{"formula": "In4TeSe2S", "sg": "No. 160", "case": "neutral missing In atom (v_In) (site 3 of 4), 32-atom host supercell", "xc": "PBE+D3", "remark": "doubtful", "net spin magnetic moment per cell [μB]": 0.006, "largest single-site spin moment (m_max) [μB]": 0.001}
{"formula": "wolframite-type InNbO4 (001) surface", "case": "10.4 Å thick layer", "xc": "PBE", "average nearest-neighbor distance [Å]": 1.946, "extent of the slab's atomic coordinates along the surface normal [Å]": 9.542, "closest atom–atom distance [Å]": 1.815}
{"formula": "InGa2Al3As2P4", "sg": "P1", "case": "neutral Ga-on-Al antisite (site 2 of 3), 36-atom cell", "xc": "PBEsol", "average outward displacement of the defect's nearest neighbors [Å]": -0.002, "largest displacement of a host atom [Å]": 0.008}
{"formula": "indium gallium nitride In2GaN3", "sg": "No. 119", "case": "(100)-oriented surface, 6.9 Å thick layer", "xc": "PBE", "specific surface energy [J/m2]": 1.32}
{"formula": "barium niobium titanium oxide Ba2NbTiO6", "sg": "No. 123", "case": "Ta incorporated on the Ti sublattice (Ta_Ti), 1 in every 4 substituted", "xc": "PBEsol", "DOS near EF (about ±0.4 eV) [states/eV per atom]": 0.219}
{"formula": "intermetallic Ni6Cu2AgIn3", "sg": "No. 187", "xc": "LDA", "remark": "doubtful: it includes the strain energy of another functional's geometry", "energy relative to the composition-weighted average of Ni2AgIn and Ni2CuIn in their P-6m2 forms [meV atom⁻¹]": 12.82}
{"formula": "Cr", "sg": "Im-3m", "case": "(110) surface, 10.1 Å film", "xc": "MEAM (force field)", "specific surface energy [J/m2]": 2.29, "experiment": "Cr (bcc, Im-3m): mean surface energy 2.32 J/m² (value for 0 K)"}
{"formula": "RbAuIBr2", "sg": "P-1", "case": "neutral Br vacancy (4-fold site), 30-atom cell, from the pure elements", "xc": "PBEsol", "E_f [eV]": 1.31}
{"formula": "Ga2CO", "sg": "No. 156", "xc": "MACE-MPA-0 (machine-learned potential)", "bulk modulus B0 [GPa]": 116}
{"formula": "intermetallic CuInAl (110) surface", "sg": "No. 216", "case": "8.6 Å thick layer", "xc": "PBE", "average nearest-neighbor distance [Å]": 2.621, "extent of the slab's atomic coordinates along the surface normal [Å]": 7.080, "closest atom–atom distance [Å]": 2.555}
{"formula": "beta-quartz-type BeF2", "xc": "r2SCAN", "a-axis lattice constant [Å]": 4.864, "unit-cell edge length c [Å]": 5.335, "mass density [g/cm^3]": 2.143, "average nearest-neighbor distance [Å]": 1.545, "closest atom–atom distance [Å]": 1.545, "experiment": "a = 4.9, c = 5.38 Å (diffraction); BeF2 (amorphous, glass): density 1.99 g/cm³"}
{"formula": "mercury zinc telluride HgZnTe2", "sg": "No. 160", "case": "(11-20)-oriented surface, 8.9 Å thick layer", "xc": "PBEsol", "specific surface energy [J/m2]": 0.21}
{"formula": "indium gallium aluminum phosphide In2Ga2AlP5", "sg": "No. 8", "case": "(010)-oriented surface, 7.9 Å thick layer", "xc": "PBEsol", "ionization potential [eV]": 5.40}
{"formula": "tantalum zirconium nitride TaZrN", "sg": "No. 157", "xc": "MACE-MPA-0 (machine-learned potential)", "formation enthalpy [eV atom⁻¹]": -1.05}
{"formula": "ZnSb2O6", "sg": "No. 136", "case": "neutral missing Zn atom (v_Zn), 36-atom host supercell", "xc": "PBEsol", "average outward displacement of the defect's nearest neighbors [Å]": 0.022, "largest displacement of a host atom [Å]": 0.076}
{"formula": "cesium gold selenide CsAuSe", "sg": "No. 63", "xc": "TPSS", "calculated largest spacing between adjacent energy levels near the Fermi level [eV]": 1.879, "calculated E_LUMO − E_HOMO [eV]": 1.879}